At the DSH level, NaCd2AlS4 [I-42m] (at the lattice parameters of NaMg2AlS4) shows a calculated bandgap of 4.05 eV.
According to hybrid DFT (HSE06), BaScAgS2Se [Cmcm] (at p = 3 GPa) has a calculated bandgap of 1.92 eV.
At the SCAN0 level, Cs2TlCl3 [Immm] (biaxially strained by +1.5% in the (001) plane) shows a calculated bandgap of 5.93 eV.
At the rVV10 level, Pb2NH [P-3m1] shows a calculated bandgap of 0.00 eV.
According to hybrid DFT (HSE06), Ga2Al2N3P [P3m1] (+1.6% strain applied along the [1-100] axis) has a calculated bandgap of 0.00 eV.
At the DFT (PBEsol) level, CsNa2RhCl6 [R-3] shows a calculated bandgap of 1.96 eV.
According to AM05, NbNi3 [Pmmn] (+2% uniaxial strain along [010]) has a calculated bandgap of 0.00 eV.
According to MS1, TaAu5 [C2/m] has a calculated bandgap of 0.00 eV.
Experimentally, unstrained ZrSiO4 (I41/amd) has a band gap of 7.1 eV (estimate from synchrotron-excited luminescence spectra). According to DFT (PBEsol), reidite (ZrSiO4) [I41/a] (+1.6% biaxial strain in the (001) plane) has a calculated bandgap of 4.14 eV.
As measured, CdSe (P63mc) has a band gap of 1.74 eV (hexagonal). According to hybrid DFT (HSE06), hexagonal cadmium(II) selenide has a calculated bandgap of 1.58 eV.
According to r2SCAN+SOC, ordered TiAuIn0.5Ga1.5 [Fmmm] has a calculated bandgap of 0.00 eV.
According to DFT (PBEsol), ordered Cd0.2Hg0.6Zn0.2Se [Imm2] (at p = 2 GPa) has a calculated bandgap of 0.00 eV.
At the DFT (r2SCAN) level, ordered AuAlS0.5Te0.5Se [C2] shows a calculated bandgap of 1.58 eV.
At the hybrid DFT (HSE06) level, Na2MgZrS4 [P2/m] shows a calculated bandgap of 2.00 eV.
At the GW (G₀W₀@r2SCAN) level, CsBiIn2Br6 [R3] shows a calculated bandgap of 4.09 eV.
At the DFT (LDA) level, NaGaO2 (sodium metagallate) [I-42d] shows a calculated bandgap of 2.82 eV.
At the hybrid DFT (HSE06) level, ordered Ag2SnSe1.5S0.5Te [P1] shows a calculated bandgap of 0.93 eV.
At the DFT (LDA) level, Si5C [P3m1] (biaxially strained by -0.8% in the (0001) plane) shows a calculated bandgap of 0.00 eV.
According to vdW-DF3-opt2, MoZn3 [P4/mmm] has a calculated bandgap of 0.00 eV.
According to DSH+SOC, BaCaBeN2 [Cmcm] has a calculated bandgap of 2.37 eV.
According to DFT (LDA), Ca4AsS2Cl [I4/mmm] has a calculated bandgap of 1.24 eV.
At the DD-r2SCANH level, Na2SnF6 (sodium hexafluorostannate(IV)) [P-31m] shows a calculated bandgap of 12.02 eV.
In the lab, CuGaSSe (I-42d) shows a band gap of 2.08 eV (experimental value quoted from Samanta). At the hybrid DFT (HSE06) level, CuGaSSe [I212121] shows a calculated bandgap of 1.75 eV.
According to HSE12s+SOC, YScAu2Ge2 [P3m1] has a calculated bandgap of 0.00 eV.
According to DFT (PBEsol), Zn6S2TeSe3 [P1] has a calculated bandgap of 1.31 eV.
According to hybrid DFT (HSE06), TiTaNbC3 [P4mm] (at the lattice parameters of VTaNbC3) has a calculated bandgap of 0.00 eV.
At the hybrid DFT (HSE06) level, HfTi2Ag3 [P4/mmm] shows a calculated bandgap of 0.00 eV.
According to DFT (r2SCAN), ordered Rb0.5K0.5AuSe0.5S0.5 [Amm2] (ε_biax = +1% in the (001) plane, all other strains zero) has a calculated bandgap of 2.25 eV.
At the r2SCAN+rVV10 level, Al2PSb [R3m] (-1.5% biaxial strain in the (10-10) plane) shows a calculated bandgap of 0.56 eV.
At the LDA (VWN) level, Sn3S4Te2 [P-3m1] shows a calculated bandgap of 0.00 eV.
According to hybrid DFT (HSE06), CoMn [P4/mmm] has a calculated bandgap of 0.00 eV.
At the WC level, AgAl3 [P4/nmm] shows a calculated bandgap of 0.00 eV.